crystal; symmetry; case; functional; remark; result; experimental value
tetragonal HfZr3Au6In6; I-42m; biaxial ε∥ = -2.4%, (001) plane; PBE; -; "a-axis length 5.946 angstrom; unit-cell parameter c 18.18 angstrom; crystallographic density Dx 12.00 g cm⁻³; nearest-neighbor distance averaged over all atoms 2.968 angstrom; shortest In nearest-neighbour distance 2.962 angstrom; longest In bond length in the first coordination shell 3.134 angstrom"; -
orthorhombic ZrNb7N8; Pmmm; -; PBEsol; -; D(E) averaged from about 0.4 eV below to about 0.4 eV above EF 0.457 states/eV per atom; -
orthorhombic MgMnB3O7; Cmme; -; r2SCAN; -; largest local magnetic moment (spin contribution) 3.760 μB; -
wurtzite MgTe; -; -; HSE03; -; calculated band gap 3.09 eV; band gap = 3.49 eV (β, wurtzite, direct)
Hf2S3Se; -; sheet; HSE06@PBE; -; calculated lowest direct band-gap energy E_dir 1.883 eV; -
orthorhombic InGa2AlSb4; Pmm2; biaxial ε∥ = -0.75%, (100) plane; HSE06@PBE; -; calculated band gap 0.86 eV; -
hcp La; P63/mmc; +1.6% biaxial strain in the (0001) plane, other dimensions held; r2SCAN; -; "D(E) averaged from about 0.2 eV below to about 0.2 eV above EF 1.977 states/eV per atom; strain energy Es 3.635 meV/atom; average in-plane normal stress (+ tensile, − compressive) 0.909 GPa"; -
orthorhombic CsPbBr3; Pnma; -; LDA; -; "a-axis length 9.435 angstrom; b-axis lattice constant 4.476 angstrom; unit-cell parameter c 16.24 angstrom; crystallographic density Dx 5.615 g cm⁻³; nearest-neighbor distance averaged over all atoms 3.047 angstrom"; a = 5.874 Å (perovskite, on the paper's own axes), density = 4.87 g/cm³ (orthorhombic, 300 K)
tetragonal Cd2HgS3; I-4m2; biaxial ε∥ = +2%, (001) plane; PET-OMat-S+D3(BJ) (machine-learned potential); without LO-TO splitting; ω_max(Γ) 270 1/cm; -
monoclinic CdTiSi2O7; C2; -; revPBE; -; E_form -2.36 eV atom⁻¹; -
double perovskite Sr2MgWO6; I4/m; (001)-plane biaxial strain: -3.6%, cell clamped out of plane; PBE; doubtful; electron effective mass 1.23 m0; -
As4S3Se3; -; sheet, under an in-plane biaxial strain of +1%; PBE; -; calculated band gap 0.83 eV; -
GeSb2S4; -; sheet; rev-vdW-DF2; -; "nearest-neighbor distance averaged over all atoms 2.656 angstrom; distance between the outermost atomic planes 10.06 angstrom; a-axis length 3.843 angstrom; mean first-shell distance ⟨R⟩ for the S site 2.725 angstrom"; -
monoclinic Sc3B4N7; Cm; at a pressure of 2 GPa; LAK; -; orientationally averaged effective hole mass (harmonic average) 0.976 m0; -
cubic VRuSi; F-43m; -; PBEsol; doubtful: it includes the strain energy of another functional's geometry; E_form -0.25 eV atom⁻¹; -
monoclinic CdZn3S4; Pm; (100)-plane biaxial strain: -2.4%, cell clamped out of plane; PBEsol; -; "lowest zone-center optical phonon frequency (negative if imaginary) 43.80 1/cm; ε∞ (isotropic average) 6.101; isotropically averaged refractive index n(λ → ∞) 2.470"; -
tetragonal Ca2Ni6P5; I4/mmm; -; revPBE; -; D(E) averaged from about 0.4 eV below to about 0.4 eV above EF 0.554 states/eV per atom; -
NbMnFe4; P63mc; -; PBEsol; -; "crystallographic density Dx 8.652 g cm⁻³; nearest-neighbor distance averaged over all atoms 2.425 angstrom; a-axis length 4.661 angstrom; unit-cell parameter c 7.572 angstrom; ⟨dNN⟩ (Nb site, 16-fold coordination) 2.758 angstrom"; -
HfSe2; -; sheet, under an in-plane biaxial strain of -1%; r²SCAN+SOC; -; "strain energy Es 2.893 meV/atom; average in-plane stress σ2D (+ tensile, − compressive) -1.213 N/m"; -
trigonal Ga2AlAsSb2; P3m1; biaxial ε∥ = +1%, (0001) plane; WC; -; "strain energy Es 2.013 meV/atom; average in-plane normal stress (+ tensile, − compressive) 1.186 GPa"; -
B1 MgO; -; at a pressure of 4.5 GPa; PBE+D3; -; electron effective mass 0.35 m0; -
tetragonal ZrWO5; I4mm; -; LDA; -; E_form -2.86 eV atom⁻¹; -
trigonal In3NPAs; P3m1; -; PET-OMAD-S (machine-learned potential); -; B0 72 GPa; -
orthorhombic FeTaO4; F222; -; mBJ; -; magnetization M 0.00 Bohr magnetons per atom; -
cubic SrSnO3; -; -; GW (G0W0@LDA); -; calculated band gap 3.18 eV; SrSnO3 (Pnma): optical gap = 3.88 eV (298 K, direct allowed transition, undoped, UV-visible absorption)
monoclinic Si5GeN8; Pm; biaxial ε∥ = -3%, (001) plane; LDA; -; calculated lowest direct band-gap energy E_dir 4.391 eV; -
monoclinic Sc3Al2N5; C2/m; biaxial ε∥ = -1.5%, (100) plane; PBEsol; -; "a-axis length 10.15 angstrom; b-axis lattice constant 3.019 angstrom; unit-cell parameter c 7.370 angstrom; crystallographic density Dx 4.344 g cm⁻³; nearest-neighbor distance averaged over all atoms 2.097 angstrom; shortest Al nearest-neighbour distance 2.057 angstrom"; -
trigonal NbSiC2; P3m1; +2.4% strain applied along the [0001] axis; r2SCAN; -; "a-axis length 3.190 angstrom; unit-cell parameter c 16.85 angstrom; crystallographic density Dx 4.864 g cm⁻³; nearest-neighbor distance averaged over all atoms 1.983 angstrom; shortest C nearest-neighbour distance 1.914 angstrom; longest C bond length in the first coordination shell 2.223 angstrom"; -
hexagonal W3MoSe8; P-6m2; (0001)-plane biaxial strain: +1%, cell clamped out of plane; PBEsol; -; electron effective mass 0.51 m0; -
tetragonal LaSi2NbO8; I-4m2; biaxial ε∥ = +2.4%, (100) plane; PBEsol; -; "strain energy Es 17.45 meV/atom; average in-plane normal stress (+ tensile, − compressive) 9.691 GPa"; -
Hf2SSe2Te; -; sheet, under an in-plane biaxial strain of -0.8%; MACE-MPA-0 (machine-learned potential); -; "strain energy Es 1.109 meV/atom; average in-plane stress σ2D (+ tensile, − compressive) -0.543 N/m"; -
α-cristobalite-like CO2; P41212; -; r2SCAN; -; B0 145 GPa; CO2 (Pa-3): bulk modulus = 8 GPa (from measured speeds of sound)